Simulation summary

PET-OMat-S (machine-learned potential) predicts that Cr1 Mo7 N8 (Cm, no. 8) ((001) plane strained biaxially by -0.5%) has an atomic volume of 9.8 Å3/atom.
PBE gives Ge1 O3 Pb1 (Pm-3m, no. 221) an atomic volume of 12.1 Å3/atom. In the lab, Ge1 O3 Pb1 (R-3) shows a volume of 17.08 Å³/atom (293 K, diffraction).
PET-OMAD-S (machine-learned potential) predicts that In6 N5 P1 (P3m1, no. 156) has an atomic volume of 16.9 Å3/atom.
Tersoff (force field) predicts that high quartz (SiO<sub>2</sub>) ((0001) plane strained biaxially by -1%) has an atomic volume of 14.2 Å3/atom. Measurements on unstrained SiO2 (P6222) find a volume of 13.23 Å³/atom (diffraction).
SevenNet-0 (machine-learned potential) predicts that ordered CsSn<sub>0.5</sub>Ge<sub>0.5</sub>Cl<sub>3</sub> (Pm, no. 6) has an atomic volume of 38.5 Å3/atom.
GFN1-xTB (tight binding) predicts that Al3 As2 P1 (Cc, no. 9) has an atomic volume of 21.5 Å3/atom.
PBE gives O5 Rb2 Sn2 (P4/mmm, no. 123) an atomic volume of 16.8 Å3/atom.
PBE+D3(BJ) predicts that Cd1 Te5 (Pmna, no. 53) has an atomic volume of 31.2 Å3/atom.